YCrS3 in Pnma by r2SCAN+rVV10 => ΔEf -1.74 eV atom⁻¹
BaCdInBi2 in I-4m2 by r2SCAN+rVV10 => mean atomic volume 33.4 Å³ per atom
BiRh3S6 in P212121 by r2SCAN+rVV10 => ΔEf -0.56 eV atom⁻¹
Al3NbO6 in C2/m by DFT (r2SCAN) => theoretical minimum direct band gap 0.81 eV
VSbF8 in P-1 by r2SCAN+rVV10 => D_calc 3.85 g/cm³, energy above the lowest-energy combination of other phases 30 meV atom⁻¹, cohesion energy 4.27 eV atom⁻¹
Cs2Pt in P63/mmc, spin polarisation off by DFT (r2SCAN) => mean atomic volume 38.0 Å³ per atom
CoAs2 in Pa-3 by a Pourbaix diagram (r2SCAN, with tabulated energies of ions and oxides) => maximum fraction of atoms other than O and H dissolved or released as gas at pH 0 between −0.2 and 0.2 V 100 %, volume of oxygen-bearing solid products relative to the original volume at the maximum Pourbaix decomposition energy (pH 0, −0.2 to 0.2 V) 0.00, maximum aqueous decomposition free energy ΔG_pbx between −0.2 and 0.2 V at pH 0 0.66 eV atom⁻¹
Cu3In2Ga3P2S6 in P-4m2 by r2SCAN+rVV10 => shear modulus of elasticity 35 GPa, E-modulus 92 GPa
HfW2O5 in Cmcm by r2SCAN+U => mean atomic volume 13.7 Å³ per atom
MgNb2RuSe6 in Pmn21 by r2SCAN+rVV10 => D_calc 6.55 g/cm³, energy above the lowest-energy combination of other phases 78 meV atom⁻¹, cohesion energy 4.75 eV atom⁻¹, electronic density of states at the Fermi level N(EF) 0.19 per eV per atom
LaMnFeCrN4 in Cc by DFT (r2SCAN) => ΔEf -0.71 eV atom⁻¹
Ti4GeN3 in P63/mmc by DFT (r2SCAN) => mean atomic volume 11.1 Å³ per atom
Fe3Ni2Cu3 in P2/m by DFT (r2SCAN) (remark: the magnetic order is undecided) => largest atomic magnetic moment 2.99 μ_B, volume magnetization μ0M 1.25 T, spin polarization ratio at the Fermi energy (absolute value) 42 %, energy by which FM order is favored over the best competing order 0.0 meV per magnetic atom
IrZn2Sb in P41212 by r2SCAN+rVV10 => magnetization M 0.00 μ_B/atom
SnS3 in I212121 by a learned potential, on a structure that the potential relaxed and DFT didn't => V_MLIP (MLIP-relaxed geometry, not DFT-relaxed) 25.55 Å³ per atom, E_f (MLIP energy and geometry, not DFT-relaxed) -0.267 eV atom⁻¹, ΔE_MLIP vs. competing phases (MLIP-relaxed, not DFT-relaxed) 124 meV atom⁻¹
Y2NiRh3Ge4 in P-4m2 by DFT (r2SCAN) => D_calc 8.12 g/cm³, energy above the lowest-energy combination of other phases 19 meV atom⁻¹, cohesion energy 5.35 eV atom⁻¹, electronic density of states at the Fermi level N(EF) 0.45 per eV per atom
LaNi3Au2 in P6/mmm by DFT-PBEsol => shear modulus of elasticity 61 GPa, E-modulus 160 GPa
BaTa3GaN in Cmcm by DFT (r2SCAN) => mean atomic volume 21.3 Å³ per atom
KTlBr4 in I41/a by r2SCAN+rVV10 => bulk elastic modulus 15 GPa
SrMgFe2 in I4/mmm by DFT (r2SCAN) => mean atomic volume 23.7 Å³ per atom
LaCuSiTe4 in P32 by r2SCAN+rVV10 => mean atomic volume 30.3 Å³ per atom
TiC10 in Cmmm by DFT (r2SCAN) => bulk elastic modulus 200 GPa
Cu2SnTaTe5 in P2/c by r2SCAN+rVV10 => magnetization M 0.00 μ_B/atom
LaTaCuSi in Pmma by DFT (r2SCAN) => D_calc 8.38 g/cm³, energy above the lowest-energy combination of other phases 83 meV atom⁻¹, cohesion energy 5.56 eV atom⁻¹, electronic density of states at the Fermi level N(EF) 0.52 per eV per atom
Sc3MgFeCo in R3m by DFT (r2SCAN) => mean atomic volume 18.8 Å³ per atom
Ba2NiThO6 in C2/m by DFT (r2SCAN) => mean atomic volume 15.3 Å³ per atom
Cu2Ni3O5 in C2/m by r2SCAN+U => largest atomic magnetic moment 1.65 μ_B, volume magnetization μ0M 0.00 T, energy by which FM order is favored over the best competing order -102 meV per magnetic atom
MgNi5As4 in Amm2 by r2SCAN+rVV10 => ΔEf -0.30 eV atom⁻¹
Ni2Pd9AlTe2 in P4/mmm by DFT (r2SCAN) => shear modulus of elasticity 46 GPa, E-modulus 126 GPa
LaScHfO5 in Fddd by DFT (r2SCAN) => mean atomic volume 13.5 Å³ per atom
Pt2WO5 in P1 by DFT (r2SCAN) => magnetization M 0.00 μ_B/atom
CoC in P-3m1 by r2SCAN+rVV10 => mean atomic volume 9.6 Å³ per atom